| Compound | Symmetry | Case | Functional | Remark | Result | lab value |
|---|---|---|---|---|---|---|
| Ag$_{12}$Ca$_5$Te$_{12}$Zn | P$\bar{3}$1m | - | HSEsol | - | net moment 0.0 μB per atom | - |
| Ca$_2$N$_3$Pa | C2/m | neutral missing N atom, under nitrogen-rich conditions | r2SCAN | - | defect formation energy 4.3 eV | - |
| HgSSeZn | R3m | - | HSE06+D3 | - | calculated least direct gap 1.28 eV; calculated band gap with spin-orbit coupling 1.23 eV; density 6.66 g/cm³; energy above competing phases 67 meV/atom | - |
| CN$_2$Zn | P4$_1$22 | - | r2SCAN | - | volume 13 Å³ per atom | CN2Zn (I-42d): volume 13.16 Å³/atom (293 K, diffraction) |
| B$_{11}$C$_5$P$_{11}$Si$_5$ | Pmm2 | - | r2SCAN+rVV10 | - | shear modulus 182 GPa; Young's modulus 412 GPa | - |
| VWC2 | P63/mmc | - | r2SCAN | - | net moment 0.0 μB per atom | - |
| Al$_3$CuLu$_2$ | R$\bar{3}$m | (01$\bar{1}$2) face | r2SCAN | - | work function 3.7 eV | - |
| Bi$_3$IO$_2$SSe | P4nc | - | r2SCAN+rVV10 | - | energy of formation -0.9 eV per atom | - |
| BaF$_6$Sn | R$\bar{3}$ | - | rev-vdW-DF2 | - | density 5.20 g/cm³; energy above competing phases -101 meV/atom | - |
| GeNb$_2$ | P$\bar{6}$2m | - | r2SCAN | the magnetic order is undecided | net moment 0.0 μB per atom | - |
| Pd9Ti12Se8S16 | R-3m | (0001) surface, slab: large | the study of adsorption in BEEF-vdW (on RPBE's structures) | - | spread of the adsorption energy of O over BEEF-vdW's ensemble 0.79 eV; spread of the adsorption energy of OOH over BEEF-vdW's ensemble 0.33 eV; spread of the adsorption energy of O less that of OOH over BEEF-vdW's ensemble 0.63 eV | - |
| B$_4$Co$_3$Mn | Pm | - | r2SCAN | - | density 7.30 g/cm³; energy above competing phases 56 meV/atom; cohesive energy 5.55 eV/atom; states at Fermi level 0.44 per eV per atom | - |
| Al$_3$CoMo$_2$ | P6$_3$/mmc | - | r2SCAN | - | volume 14 Å³ per atom | - |
| K$_{12}$S$_{29}$TeTi$_{12}$ | C2 | - | r2SCANh | - | net moment 0.0 μB per atom | - |
| O$_4$Tl$_2$W | P$\bar{3}$m1 | (11$\bar{2}$2) face | r2SCAN+rVV10 | - | surface energy 0.3 J/m² | - |
| Li8Ag24Po5 | P-3 | - | r2SCAN | - | energy of formation -0.3 eV per atom | - |
| GaLaO$_4$Sr | Cmcm | - | r2SCAN | - | bulk modulus 151 GPa | - |
| FMoS$_7$Se$_8$Si$_7$ | P1 | (1$\bar{1}$0) face | r2SCAN+rVV10 | may be polar | surface energy 0.5 J/m² | - |
| tetragonal AuCsI$_3$ perovskite | - | (211) face | r2SCAN+rVV10 | - | surface energy 0.2 J/m² | - |
| BaPtSb | P2$_1$3 | - | r2SCAN | - | net moment 0.0 μB per atom | - |
| L12 Ga$_3$Sc | Pm$\bar{3}$m | - | BEEF-vdW | - | density 5.95 g/cm³; states at Fermi level 0.49 per eV per atom | - |
| Rb12SiTe3F10 | Im-3m | - | HSE06 | - | volume 27 Å³ per atom | - |
| Bi3AlO6 | P21 | - | r2SCANh | - | volume 15 Å³ per atom | - |
| Fe$_2$Ga$_5$N$_7$ | Imm2 | (100) face | r2SCAN | - | adsorption energy of whole CH4 in r2SCAN -0.16 eV | - |
| AlO$_6$TaYb$_2$ | P2$_1$/c | - | a fit to the RPA's screening (on r2SCAN's bands) | - | inverse range of the screening 1.41 Å⁻¹ | - |
| B$_{21}$H$_{18}$K | P6$_3$/m | - | r2SCAN | - | density 1.23 g/cm³; energy above competing phases -4 meV/atom; cohesive energy 4.52 eV/atom | - |
| Cs2HgO2 | I4/mmm | - | r2SCAN+rVV10 | - | net moment 0.0 μB per atom | - |
| LiAgZn14 | Amm2 | - | r2SCAN | - | volume 14 Å³ per atom | - |
| As$_2$HgIn | P$\bar{4}$m2 | - | r2SCAN+rVV10 | - | volume 28 Å³ per atom | - |
| TiMoTe | I4/mmm | (001) surface | r2SCAN | - | adsorption energy of whole H2O in r2SCAN -0.75 eV | - |
| In$_5$Mg$_4$ | Cmmm | (190) face | r2SCAN+rVV10 | - | surface energy 0.6 J/m² | - |
| Mg$_2$N$_5$Zr$_3$ | I4/mmm | - | PBEsol | - | shear modulus 161 GPa; Young's modulus 389 GPa | - |